Crystal & Space group & Case & Method & Volume [Å³/atom] & experiment \\
\hline
tetragonal Ce$_{2}$Co$_{2}$AlAs & P4mm, #99 & - & PBE & 19.4 & - \\
hexagonal ordered AlSe$_{0.75}$S$_{0.25}$ & P$\bar{6}$m2, #187 & - & PET-MAD-S 1.6+D3(BJ) (machine-learned potential) & 24.1 & - \\
orthorhombic Co$_{3}$Ag & Pmmm, #47 & -1.5% biaxial strain in the (001) plane & PET-OMat-S (machine-learned potential) & 12.6 & - \\
delafossite CuInO$_{2}$ & - & - & PBEsol & 13.6 & volume = 13.60 Å³/atom (diffraction) \\
TiPtSi & Pnma & - & PBE & 15.0 & - \\
α-LiFeO2-type LiInO$_{2}$ & - & - & PBEsol & 10.9 & - \\
monoclinic CuAsBr$_{4}$ & C2/m, #12 & - & MACE-MPA-0+D3(BJ) (machine-learned potential) & 26.5 & - \\
trigonal ordered Ga$_{0.5}$Al$_{0.5}$N & P3m1, #156 & -1% biaxial strain in the (0001) plane & PBE & 11.0 & - \\
trigonal WMoSe$_{3}$Te & P3m1, #156 & -4.5% uniaxial strain along [1-100] & PBE+D3(BJ) & 20.2 & - \\
B1 InN & - & - & LDA & 12.4 & InN (P63mc): volume = 15.39 Å³/atom (diffraction) \\
rhombohedral InS & R3m, #160 & at 1.5 GPa & PET-MAD-S 1.6+D3(BJ) (machine-learned potential) & 25.1 & InS (Pnnm) at ambient pressure: volume = 23.29 Å³/atom (diffraction) \\
trigonal CaZn$_{2}$P$_{2}$ & P$\bar{3}$m1, #164 & -1.5% biaxial strain in the (11-20) plane & PBE+D3 & 18.4 & unstrained CaZn2P2 (P-3m1): volume = 19.31 Å³/atom (diffraction) \\
orthorhombic CsPbBr$_{3}$ & Amm2, #38 & - & LDA & 36.9 & CsPbBr3 (Pnma): volume = 39.83 Å³/atom (diffraction) \\
triclinic CaCoV$_{3}$O$_{10}$ & P$\bar{1}$, #2 & - & PBE+U & 13.1 & - \\
orthorhombic Al$_{7}$N$_{2}$P$_{3}$As$_{2}$ & Imm2, #44 & - & PBEsol & 17.5 & - \\
CoVTe4 & Cmmm, #65 & - & PW91 & 24.7 & - \\
cubic AlF$_{3}$ & Pm$\bar{3}$m, #221 & +3% uniaxial strain along [001] & PBEsol & 12.0 & unstrained AlF3 (R-3c): volume = 10.90 Å³/atom (diffraction) \\
wurtzite ZnSe & - & +1% uniaxial strain along [0001] & PBEsol & 22.4 & unstrained ZnSe (P63mc): volume = 22.39 Å³/atom (diffraction) \\
trigonal AuPdSn$_{2}$ & P$\bar{3}$1m, #162 & at 4 GPa & PET-OMat-S (machine-learned potential) & 21.2 & - \\
trigonal InGa$_{2}$N$_{2}$Sb & P3m1, #156 & - & PBE+D3 & 17.5 & - \\
Pb4C3Ge & P-4m2 & at 2 GPa & r²SCAN & 21.2 & - \\
cubic ZrSi$_{5}$N$_{8}$ & F$\bar{4}$3m, #216 & - & PBEsol & 9.2 & - \\
hexagonal ZrSe & P6$_{3}$/mmc, #194 & - & LDA & 18.9 & - \\
MoV3O8 & C2/m & - & r²SCAN & 10.2 & - \\